Calculated properties

At the HSE06@PBE level, GeSi2O6 in C222 shows a calculated direct band gap of 6.399 eV.
At the rev-vdW-DF2 level, GaB3N2P2 in P3m1 (remark: doubtful: the gap is so narrow that the bands may be crossed or inverted) shows a calculated direct band gap of 0.111 eV.
At the r2SCAN level, Al3PAsSb in P3m1 shows a calculated direct band gap of 1.138 eV.
At the PBE0@PBE level, CaTa2O6 in P4_2/mnm (+0.8% (100) biaxial strain) shows a calculated direct band gap of 5.052 eV.
According to PBE0, Ge3Si11 in R3m (ε_[0001] = -1%, uniaxial) has a calculated direct band gap of 2.373 eV.
According to HSE06@PBE, CuAu-ordered Ga0.5Al0.5N has a calculated direct band gap of 4.166 eV.
At the PBE0@PBE level, hexagonal InGaO3 (uniaxial ε_[0001] = +3%, ε_⊥ = 0) shows a calculated direct band gap of 3.821 eV. Experiment gives unstrained InGaO3 (β-Ga2O3 type, C2/m) a band gap of 3.3 eV (approximate).
At the HSE06@PBE level, cubic AlP (-3% (110) biaxial strain) shows a calculated direct band gap of 3.972 eV. In experiments on unstrained AlP (F-43m), the smallest direct gap is 3.6 eV (298 K).
According to r2SCAN, Pb3CdSnS5 in I4mm has a calculated direct band gap of 0.427 eV.
At the PBEsol level, Au3TaSe2Te2 in Cmm2 shows a calculated direct band gap of 1.098 eV.
At the PBEsol level, NaGeI3 in P21/m (remark: doubtful: it relaxed to a cell whose proportions differ from the given one's by over 8%) shows a calculated direct band gap of 1.787 eV.
According to HSE03, AlB3N4 in Imm2 has a calculated direct band gap of 3.985 eV.
At the PBEsol level, Sn2ZrTiO6 in P4mm (at 4 GPa) shows a calculated direct band gap of 2.165 eV.
At the LDA level, RuSe2 in Pnnm shows a calculated direct band gap of 1.089 eV.
At the HSE06@PBE level, HfSiO4 in Ima2 (uniaxial ε_[100] = +1%, ε_⊥ = 0) shows a calculated direct band gap of 6.153 eV.
According to PBEsol, HfO2 in Pca21 has a calculated direct band gap of 4.557 eV. In experiments on HfO2 (phase not stated), the smallest direct gap is 5.9 eV.
At the PBEsol0 level, GeS in R3m (ε_[0001] = -1%, uniaxial) (remark: doubtful: the step to a band edge, which was taken from another method's bands, may not hold here) shows a calculated direct band gap of 0.698 eV. In the lab, unstrained GeS (Pnma) shows a smallest direct gap of 1.6 eV (single crystal, room-temperature absorption).
At the LDA (VWN) level, CuPt-type In0.5Ga0.5As (+2% (0001) biaxial strain) (remark: doubtful: the gap is so narrow that the bands may be crossed or inverted) shows a calculated direct band gap of 0.058 eV. Experiment gives unstrained In0.5Ga0.5As (alloy, F-43m) a band gap of 0.75 eV.
According to rev-vdW-DF2, monoclinic ZrO2 in P2_1/c (-1.6% (010) biaxial strain) has a calculated direct band gap of 3.802 eV. Experiment gives unstrained ZrO2 (monoclinic, P21/c) a smallest direct gap of 5.3 eV (electron energy loss spectroscopy).
At the WC level, GeSi3 in P3m1 shows a calculated direct band gap of 0.552 eV.
At the HSE06@PBE level, KBaI3 in Pnma shows a calculated direct band gap of 4.801 eV.
At the HSE06@PBE level, ordered Ga0.75Al0.25As in Cm (-4.5% (010) biaxial strain) shows a calculated direct band gap of 1.006 eV. In the lab, Ga0.75Al0.25As (alloy, F-43m) shows a band gap of 1.81 eV (film, 300 K, direct, reflectivity).
At the r2SCAN level, SrAg4PbO4 in C2 shows a calculated direct band gap of 2.289 eV.
According to PBE, cubic perovskite CsCdF3 in Pm-3m has a calculated direct band gap of 4.160 eV.
At the PBE level, Sc3Ga3WO12 in R3 shows a calculated direct band gap of 3.403 eV.
At the PBE level, nantokite (CuCl) shows a calculated direct band gap of 0.530 eV. Measurements on it find a band gap of 3.4 eV (0 K).
At the r2SCAN level, Sr2AlTaO6 in P4/mmm (at 8 gigapascals) shows a calculated direct band gap of 1.981 eV.
According to HSE06, W2TeO9 in P4/mmm has a calculated direct band gap of 2.549 eV.
At the HSEsol level, Ta3VO10 in Amm2 shows a calculated direct band gap of 3.368 eV.
At the r2SCAN level, GaN5O14 in I-4 (at 4.5 gigapascals) shows a calculated direct band gap of 2.432 eV.
At the vdW-DF2 level, Sc3Al2InN6 in Pmm2 shows a calculated direct band gap of 1.062 eV.
According to HSE06, Mg2TiSiO6 in R3 has a calculated direct band gap of 5.255 eV.